Simulation summary

When sulfur on the chlorine site in Fr$_2$TaCl$_6$ [Fm-3m] (site fraction 1/24) is calculated with r²SCAN+SOC, the average DOS within approximately ±0.4 eV of the Fermi level is 0.605 states/eV per atom.
We ran HSE06 on Nb$_2$Cr$_3$Si [P6$_3$/mmc] and found that its C$_{33}$ is 464.9 GPa, its C$_{44}$ is 121.2 GPa and its Voigt-Reuss-Hill Poisson ratio ν$_{VRH}$ is 0.276.
We ran HSE06 on a ScInSe$_2$(11-20) slab [R-3m] (7.7 Å thick) and found that its calculated lowest direct band-gap energy E$_{dir}$ is 1.923 eV.
When the (010) surface of CuIn2Se3Cl [Cm] (10.2 Å film) is calculated with GGA-PBEsol, the E$_{surf}$ is 0.40 J/m^2.
When PbHgSn$_2$Se$_4$ [Cccm] is calculated with PET-OMAD-S (machine-learned potential), the average volume per atom is 25.9 A^3/atom.
We ran HSE06 on sulfur on the nitrogen site (site 1 of 6) in YSc$_3$In$_2$N$_6$ [P3m1] (site fraction 1/24) and found that its calculated energy of the lowest unoccupied state relative to the highest occupied state is 0.000 eV.
When KRbNaIrBr6 [Cm] is calculated with GGA-PBEsol, the average volume per atom is 32.4 A^3/atom.
We ran DD-RSH-CAM on germanium on the phosphorus site (site 1 of 4) in orthorhombic SiP$_2$ [Pnma] (site fraction 1/32) (remark: doubtful) and found that its calculated largest energy gap near the Fermi level is 0.872 eV. Experimentally, undoped SiP2 (Pnma) has an optical gap of 2.06 eV (5.5 K, A-exciton photoluminescence).